DFT results

LiH4PCO3 (P21/c) was studied in HSE06+D3(BJ), where its calculated band gap equals 7.7 eV.
Within r²SCAN, K2HgSiTe4 (I-42m) (+1.5% uniaxial strain along [001]) (remark: doubtful) is found to have a hole mass (harmonic mean over directions) of 0.793 m_e.
CoO6WY2 (No. 148) (spins antiparallel between neighbouring (0001) planes) was studied in r²SCAN, where its volume equals 12 Å³/atom.
Within SevenNet-l3i5 (machine-learned potential), Al7CoTi2W2 (No. 44) is found to have an energy of formation of -0.3 eV/atom.
Ruddlesden-Popper strontium orthostannate (No. 139) was studied in r²SCAN, where its mean electron mass equals 0.36 m_e.
Within PET-OMat-S (machine-learned potential), Al3CoCu2LiScTi (No. 6) is found to have a shear modulus (Hill average) of 48.12 GPa, a Young's modulus (Hill average) of 123.7 GPa, a Poisson's ratio (Hill average) of 0.285, a longitudinal speed of sound in a polycrystal of 5.924 km/s, a transverse speed of sound in a polycrystal of 3.247 km/s and an elastic Debye temperature of 438.7 K.
Within LDA, S2Se2VZr (No. 164) (external pressure of 1 GPa) is found to have a net moment of 0.1 μB/atom.
TaTi3Bi2P2 (P3m1) was studied in r²SCAN, where its density of states within about 0.2 eV of the Fermi level equals 0.416 states/eV per atom.
Experiment gives Cu2NiSn (Fm-3m) a volume of 13.26 Å³/atom (diffraction). Cu2NiSn (No. 123) was studied in HSE06, where its volume equals 14 Å³/atom.
Within HSE06+D3, AsCl5 (C2/m) (at 2 GPa) is found to have a calculated smallest direct gap of 2.392 eV.
nickel germanide (NiGe) (No. 198) was studied in RPA@r2SCAN, where its energy of formation equals -0.1 eV/atom.
F6HfNb (No. 225) ((111) in-plane biaxial strain of -1%) was studied in PBEsol, where its density of states within about 0.2 eV of the Fermi level equals 1.222 states/eV per atom, its energy relative to the unstrained cell equals -0.046 meV/atom and its mean in-plane stress, positive in tension equals 0.006 GPa.
Within r²SCAN, AgCu3Pd2 (No. 123) is found to have a density of 10.42 g/cm³, a mean distance to the nearest neighbour of 2.587 Å, a lattice constant a of 3.024 Å, a lattice constant c of 8.908 Å and a shortest distance from Pd to another atom of 2.569 Å.
AsAu2Cs4P (No. 38) (uniaxial strain ε = -1.6% along [100]) was studied in HSE06, where its calculated band gap equals 1.4 eV.
Within PBEsol, CdPt3Sb4Sr2 (No. 115) is found to have a calculated band gap of 0.0 eV.
In experiments on USbTe (tetragonal P4/nmm), the ordered moment is 1.93 μB (single crystal, for U, magnetization). USbTe (I4/mmm) was studied in HSE03, where its largest spin moment on one atom equals 2.643 μB.
VW2Si6 (Immm) (+0.8% uniaxial strain along [100]) was studied in r²SCAN, where its density of states within about 0.2 eV of the Fermi level equals 0.284 states/eV per atom, its energy relative to the unstrained cell equals 0.697 meV/atom and its uniaxial stress, positive in tension equals 2.211 GPa.
Within EAM (force field), CoZr4 (No. 72) (remark: without LO-TO splitting) is found to have a top optical phonon of 251 cm-1.
In the lab, Sr3V2O8 (R-3m) shows an optical gap of 3.75 eV (powder, diffuse reflectance edge). strontium orthovanadate (Sr3V2O8) (No. 5) was studied in r²SCAN, where its calculated band gap equals 4.1 eV.
Within HSE06+BSE, Cl6Ge2Pb (No. 12) (uniaxial strain ε = -3% along [100]) is found to have a refractive index at 589 nm with excitons of 2.205.
Ag3Sr (No. 194) was studied in HSE06, where its energy relative to the R-3m structure equals -17.97 meV/atom.
Within HSE06, HLaS (No. 187) is found to have a volume of 18 Å³/atom.
Within PBEsol, BiPtSn6 (No. 148) is found to have a volume of 27 Å³/atom.
AgBiSn (No. 8) was studied in OFR2, where its density of states within about 0.2 eV of the Fermi level equals 0.305 states/eV per atom and its mean Fermi velocity equals 5.753 10⁵ m/s.